DFT results

crystal, space group, system, method, remark, result, observed
zinc-blende Si0.5Ge0.5, -, sheared by +3.6% between the [110] and [001] axes, r²SCAN, -, softest optical mode frequency at q = 0 (negative if unstable) 407.5 cm^-1; mean electronic dielectric constant ε_∞ 13.04, -
delta-tungsten mononitride, -, under uniaxial strain of -1.5% in the [11-20] direction, GGA-PBE, -, unit cell dimension a 2.861 Å; unit-cell edge length c 2.919 Å; density 16.01 g/cm3; mean nearest-neighbor separation 2.196 Å; min. W–1NN distance 2.196 Å; maximum first-shell bond length around tungsten 2.206 Å, "unstrained WN (hexagonal, P-6m2): density = 15940 kg/m³; unstrained WN (simple hexagonal, P-6m2): a = 2.893, c = 2.826 Å (298 K)"
WMoC, "Pnc2, #30", under uniaxial strain of +3% in the [100] direction, RPBE, -, electronic density of states near the Fermi level (within about 0.4 eV) 0.531 states/eV per atom, -
6H-SiC, P63mc, started as P63mc, LDA, -, cell volume per atom 10.2 A^3/atom, "volume = 10.36 Å³/atom (6-layer polytype, diffraction)"
Ta2NbW3, "Cmmm, #65", "biaxial ε_∥ = -2%, (001) plane", GGA-PBEsol, -, electronic density of states near the Fermi level (within about 0.2 eV) 0.670 states/eV per atom; strain energy 14.75 meV per atom; mean in-plane stress σ_∥ (positive = tensile) -7.361 GPa, -
rock-salt yttrium monoantimonide, -, P = 2 GPa, GGA-PBEsol, -, cell volume per atom 27.8 A^3/atom, YSb (Fm-3m) at ambient pressure: volume = 29.28 Å³/atom (diffraction)
h-BN, P63/mmc, -0.8% uniaxial strain along [11-20], LDA, doubtful: the cell may not be fully relaxed, calculated lowest direct band-gap energy E_dir 3.407 eV, "BN (hexagonal layered, P63/mmc): smallest direct gap = 6.36 eV (film, 300 K, photocurrent excitation spectroscopy)"
NbWMoC3, "P-6m2, #187", ordered P-6m2 structure with 14% unlike-atom pairs, GGA-PBE, -, calculated band-gap energy 0.00 eV, -